Computed values

Q: What does LDA (VWN) give for Ni1 O1 (No. 225) (-1.2% (001) biaxial strain) (remark: not the ground state; doubtful)?
A: The magnetization M is 0.00 μB per atom.

Q: What does PBE give for In1 O6 V3 (No. 146) (non-spin-polarized)?
A: The atomic volume is 22.7 Å^3/atom.

Task: estimate the GFN1-xTB (tight binding) result for C5 Si4 Zr1 (No. 160).
Answer: conduction-band effective mass 2.19 m₀

Q: What does PBE+D3(BJ) give for zinc-blende BP (F-43m)?
A: The atomic volume is 11.5 Å^3/atom.
Measurements on BP (F-43m) find a volume of 11.68 Å³/atom (diffraction).

Task: estimate the PBEsol result for Mo2 O12 Te1 W1 (No. 8) (-0.5% (001) biaxial strain) (remark: doubtful).
Answer: directionally averaged hole effective mass (harmonic mean) 1.552 m₀

Task: estimate the PBE result for N1 Sc1 (No. 186) (with the lattice vectors of InN).
Answer: calculated band gap 2.81 eV
Experiment gives unstrained N1 Sc1 (Fm-3m) a band gap of 0.9 eV.

Task: estimate the non-SCC DFTB (tight binding) result for 2H-SiC (P63mc) (+1.5% biaxial strain in the (0001) plane).
Answer: frequency of the lowest Γ-point optical mode (negative values denote imaginary frequencies) 267.9 1/cm

Task: estimate the GLLB-SC result for a free-standing 2D crystal of Mo1 S3 Se1 W1.
Answer: conduction-band effective mass 0.38 m₀

Task: estimate the PBE result for O2 Si1 (No. 56) (remark: doubtful: it includes the strain energy of another functional's geometry).
Answer: heat of formation -2.78 eV/atom
Measurements on O2 Si1 (amorphous, glass) find a formation enthalpy of -903.49 kJ/mol.

Q: What does PET-MAD-S 1.6 (machine-learned potential) give for C2 Si1 Sn1 (No. 186)?
A: The bulk modulus K is 175 GPa.

Q: What does PET-MAD-S 1.6 (machine-learned potential) give for Ge1 O6 Si2 (No. 5) (uniaxial strain ε = -3% along [100])?
A: The energy relative to the unstrained structure is 2.385 meV atom⁻¹ and the uniaxial stress (tension positive) is -1.968 GPa.

Task: estimate the r2SCAN result for Ba2 O6 Sn1 Ti1 (No. 123) (uniaxial strain ε = +1.5% along [110]).
Answer: mean strain normal to the load axis -0.329 %

Task: estimate the r2SCAN result for Br1 Li1 N1 V1 (No. 187) (external pressure of 6 GPa).
Answer: average DOS within approximately ±0.2 eV of the Fermi level 0.222 states/eV per atom, spin polarization near the Fermi level 82.77 % and largest single-site spin moment (m_max) 1.032 μB

Q: What does PBE give for ZnSiO3 (C2/m) (+3% uniaxial strain along [010])?
A: The energy relative to the unstrained structure is 7.083 meV atom⁻¹ and the uniaxial stress (tension positive) is 7.492 GPa.

Task: estimate the PBEsol result for Ba1 O9 Sr2 Ti3 (No. 123).
Answer: atomic volume 12.1 Å^3/atom

Q: What does PBE0@PBE give for Cd1 Mg1 O4 Zn2 (No. 156)?
A: The calculated smallest valence-to-conduction band gap at the same k-point is 2.679 eV.

Q: What does LDA give for Al1 Cd1 (No. 166)?
A: The transverse wave speed cT in a polycrystalline solid is 1.604 km/s and the ΘD (elastic) is 204.0 K.

Q: What does r2SCAN give for Cu4 Pt1 (No. 166) (+0.5% (0001) biaxial strain)?
A: The calculated band gap is 0.00 eV.

Q: What does r2SCAN give for Nb1 O4 Zr1 (No. 11) (external pressure of 6 GPa) (remark: doubtful)?
A: The average DOS within approximately ±0.4 eV of the Fermi level is 0.555 states/eV per atom.

Q: What does r2SCAN+rVV10 give for Al2TaBiO8 (P2) (remark: doubtful: it includes the strain energy of another functional's geometry)?
A: The heat of formation is -2.64 eV/atom.

Q: What does rev-vdW-DF2 give for SiGe2C (P3m1)?
A: The atomic volume is 16.6 Å^3/atom.

Q: What does PBE+U give for Cd1 Cr1 F7 Li2 (No. 46)?
A: The largest single-site spin moment (m_max) is 2.900 μB.

Q: What does SevenNet-l3i5 (machine-learned potential) give for CsTlCl3 (Fm-3m) (-3% biaxial strain in the (001) plane)?
A: The energy relative to the unstrained structure is 9.037 meV atom⁻¹ and the average in-plane stress (σxx + σyy)/2 (tensile > 0) is -1.435 GPa.

Task: estimate the Stillinger-Weber (force field) result for S1 Te1 Zn2 (No. 160) (remark: without LO-TO splitting).
Answer: maximum zone-center phonon frequency (no LO-TO splitting) 419 1/cm

Q: What does SCAN give for Co3 Fe1 (No. 123)?
A: The average DOS within approximately ±0.2 eV of the Fermi level is 0.619 states/eV per atom, the average electron speed at the Fermi level is 4.403 10⁵ m/s, the spin polarization near the Fermi level is -56.67 %, the largest single-site spin moment (m_max) is 2.765 μB and the energy difference ΔE with respect to the Cmmm phase is 17.79 meV atom⁻¹.

Task: estimate the r2SCAN result for Nb3Sn (Pm-3m).
Answer: ρ 8.827 g cm⁻³, average nearest-neighbour interatomic distance 2.979 Å, lattice parameter a 4.213 Å and mean distance between the tin site and the 12 closest atoms 2.979 Å
In the lab, Nb3Sn (Cr3Si type, Pm-3n) shows a density of 8.95 g/cm³.

Task: estimate the PET-MAD-S 1.6 (machine-learned potential) result for C2 Si1 Ti1 (No. 186).
Answer: G_Hill 102.4 GPa, VRH Young's modulus 257.8 GPa, C11 347.8 GPa, C12 98.54 GPa, C13 84.34 GPa and C33 368.7 GPa

Task: estimate the PBEsol result for rock-salt RbH (Fm-3m) (-1% biaxial strain in the (001) plane).
Answer: conduction-band effective mass 0.45 m₀

Task: estimate the PBEsol result for Au1 Ni1 Sn8 (No. 21) (-1.2% (100) biaxial strain).
Answer: distance from Ni to its farthest first-shell neighbor 2.700 Å and εzz (z normal to the (100) plane) 0.893 %

Task: estimate the revPBE result for PdAu3Sn (P3m1).
Answer: average DOS within approximately ±0.2 eV of the Fermi level 0.419 states/eV per atom

Task: estimate the optB88-vdW result for O5 P1 Sb1 (No. 15) (under +2.4% shear between [010] and [100]).
Answer: directionally averaged hole effective mass (harmonic mean) 3.798 m₀

Q: What does PBE give for K1 Rb1 Sb1 V1 (No. 57)?
A: The largest single-site spin moment (m_max) is 2.660 μB.